1. TlLaSe2 (space group R-3m): HSE06 calculated smallest direct gap 2.68 eV
2. rubidium potassium tungsten oxide (RbKWO4) (space group C2/m): HSE06 calculated smallest direct gap 6.33 eV
3. zinc-blende ZnPo: HSE06+D3 calculated smallest direct gap 0.62 eV, ρ 7.50 g/cm^3, formation energy ΔE_cp relative to the most competing phases -254 meV atom⁻¹ [observed: density = 7.2 g/cm³ (sphalerite)]
4. CuI (space group Pnma): HSE06+D3 calculated smallest direct gap 2.54 eV, ρ 6.19 g/cm^3, formation energy ΔE_cp relative to the most competing phases 61 meV atom⁻¹ [observed: CuI (F-43m): band gap = 3.1 eV (approximate value); CuI (marshite, F-43m): density = 5.63 g/cm³]
5. Ba2 Cu1 I1 O2 (space group Pmmn): HSE06 calculated smallest direct gap 3.57 eV
6. Ge1 K1 La1 Se4 (space group P2_1): HSE06 calculated smallest direct gap 2.59 eV
7. K3 S4 Sb1 (space group Cmc2_1): HSE06 calculated smallest direct gap 3.40 eV
8. sodium aluminum telluride (NaAlTe2) (space group I4/mcm): HSE06 calculated smallest direct gap 2.03 eV
9. cesium gadolinium oxide (Cs5GdO4) (space group P2_1/m): r²SCAN calculated smallest direct gap 2.09 eV
10. rorisite (CaClF) (space group P4/nmm): r²SCAN calculated smallest direct gap 6.29 eV
11. Cu2 Pb1 S4 Si1 (space group Pmn2_1): HSE06 calculated smallest direct gap 2.59 eV
12. copper actinium oxide (CuAcO2) (space group R-3m): HSE06 calculated smallest direct gap 3.87 eV
13. N2 Na2 O5 (space group C2): HSE06 calculated smallest direct gap 4.69 eV
14. As1 Na3 S4 (space group R3c): r²SCAN calculated smallest direct gap 1.93 eV
15. thallium copper beryllium selenide (TlCuBeSe2) (space group Cmme): HSE06 calculated smallest direct gap 1.58 eV
16. Be1 C1 N2 (space group Cmc2_1): HSE06 calculated smallest direct gap 3.46 eV
17. Ba3 O26 Si4 Ta6 (space group P-62m): HSE06 calculated smallest direct gap 4.65 eV
18. double perovskite Cs2NaYBr6: HSE06 calculated smallest direct gap 5.47 eV
19. neodymium beryllium titanium oxide (Nd2BeTiO6) (space group R-3): HSE06 (remark: 4f levels left out) calculated smallest direct gap 4.74 eV
20. BiPO4 (space group P21/m): HSE06 calculated smallest direct gap 5.58 eV
21. calcium aluminum sulfide (CaAl2S4) (space group Fd-3m): HSE06 calculated smallest direct gap 3.64 eV [observed: CaAl2S4 (Fddd): band gap = 4.83 eV (single crystal, 13 K, optical absorption)]
22. K3VO4·2H2O (space group I-42d): HSE06 calculated smallest direct gap 5.54 eV
23. Al1 F2 H1 (space group C2/c): HSE06 calculated smallest direct gap 7.34 eV
24. zirconium tin sulfide (ZrSnS3) (space group Pnma): HSE06 calculated smallest direct gap 1.52 eV [observed: band gap = 1.21 eV (powder, optical measurement)]